Calculated properties

Formula & Space group & Case & lab value & Theory & Remark & Result \\
\hline
D019 Ir$_3$W & P6$_3$/mmc, #194 & - & - & GGA-PBEsol & - & resistivity at 300 K 16 μΩ cm \\
orthorhombic GeNiSiZr & Pmn2$_1$, #31 & - & - & HSE06 hybrid DFT & - & calculated band gap 0.0 eV \\
orthorhombic Gd$_3$In$_3$Pd$_5$Rh & Imm2, #44 & - & - & PET-OMat-S (machine-learned potential) & - & formation energy -0.8 eV/atom \\
K2AsF5 & I4mm & - & - & HSE06 hybrid DFT & - & calculated smallest direct gap 6.696 eV \\
orthorhombic Cl$_4$CsKPd & Pmmm, #47 & (001) plane strained biaxially by +3% & - & B3PW91 & - & calculated smallest direct gap 3.574 eV \\
Mg4SnSiO8 & F-43m & - & - & rigid-ion Morse (force field) & - & volume 11 Å³/atom \\
monoclinic HfS$_2$Se$_2$Zr & C2/m, #12 & - & - & r2SCAN+rVV10 & - & lowest optical phonon at the zone centre (negative if imaginary) 58.98 cm⁻¹ \\
chalcopyrite AgAlS$_2$ & I$\bar{4}$2d, #122 & - & volume 20.80 Å³/atom (diffraction) & r2SCAN meta-GGA & - & volume 21 Å³/atom \\
rhombohedral Cr$_3$Hf$_2$Mn & R$\bar{3}$m, #166 & +1.2% [11$\bar{2}$0] uniaxial strain & - & r2SCAN meta-GGA & - & density of states within about 0.2 eV of the Fermi level 0.577 states/eV per atom; energy relative to the unstrained cell 1.332 meV/atom; uniaxial stress, positive in tension 2.498 GPa \\
cubic CCdSc$_3$ & Pm$\bar{3}$m, #221 & - & - & r2SCAN meta-GGA & - & lowest optical phonon at the zone centre (negative if imaginary) 124.7 cm⁻¹ \\
rhombohedral C$_2$SiTi & R3m, #160 & (0001) plane strained biaxially by -1% & - & GGA-PBEsol & - & lowest optical phonon at the zone centre (negative if imaginary) 47.74 cm⁻¹ \\
rhombohedral SeTe$_5$Ti$_3$ & R3, #146 & - & - & DFT-LDA & - & density of states within about 0.2 eV of the Fermi level 0.474 states/eV per atom \\
tetragonal FrGaO$_2$ & I$\bar{4}$2d, #122 & (001) plane strained biaxially by -1.2% & - & HSE06+BSE & - & refractive index at 589 nm with excitons 2.006 \\
MgTaAu2 & Pmmm & - & - & MS-B86bl & - & volume 17 Å³/atom \\
orthorhombic GaRuTi & Imma, #74 & - & - & PET-OMat-S (machine-learned potential) & - & formation energy -0.4 eV/atom \\
cubic AuCa$_4$ & Pm$\bar{3}$m, #221 & - & - & r2SCAN meta-GGA & - & volume 39 Å³/atom \\
orthorhombic GeNbSiTa & Pmm2, #25 & - & - & DFT-LDA & - & density of states within about 0.2 eV of the Fermi level 0.408 states/eV per atom; mean Fermi velocity 6.355 10⁵ m/s \\
tetragonal Cd$_2$MgS$_2$Se & I$\bar{4}$m2, #119 & - & - & PET-MAD-S 1.6 (machine-learned potential) & - & mean lattice thermal conductivity at 300 K 7.354 W/(m K); lattice thermal conductivity across the c axis at 300 K 8.194 W/(m K); mean lattice thermal conductivity at 300 K with a single isotope of each element 7.549 W/(m K) \\
Ta2NiAl3 & R-3m & - & - & GGA-PBEsol & - & elastic constant C33 371.0 GPa; elastic constant C44 125.9 GPa; Poisson's ratio (Hill average) 0.216; longitudinal speed of sound in a polycrystal 6.037 km/s; transverse speed of sound in a polycrystal 3.632 km/s; elastic Debye temperature 490.7 K \\
orthorhombic ordered In$_{0.2}$Al$_{0.8}$N & Imm2, #44 & - & - & PET-MAD-S 1.6 (machine-learned potential) & without LO-TO splitting & highest zone-center phonon 793 cm-1 \\
orthorhombic Cu$_3$S$_2$TaTe$_2$ & Cmm2, #35 & +3% strain along [010], no Poisson relaxation & - & GGA-PBEsol & - & lowest optical phonon at the zone centre (negative if imaginary) 68.30 cm⁻¹; mean electronic relative permittivity 8.060; long-wavelength refractive index (mean over directions) 2.839 \\
tetragonal MgO$_4$S & I$\bar{4}$, #82 & +0.5% [001] uniaxial strain & unstrained MgO4S (Pnma): volume 11.35 Å³/atom (diffraction) & B1WC & - & volume 18 Å³/atom \\
orthorhombic CdHgSTe & Pmm2, #25 & (001) plane strained biaxially by -0.8% & - & Stillinger-Weber (force field) & - & lowest optical phonon at the zone centre (negative if imaginary) 42.94 cm⁻¹ \\
hexagonal NRuTa$_2$ & P$\bar{6}$m2, #187 & - & - & PET-OMat-S (machine-learned potential) & - & bulk modulus 258 GPa \\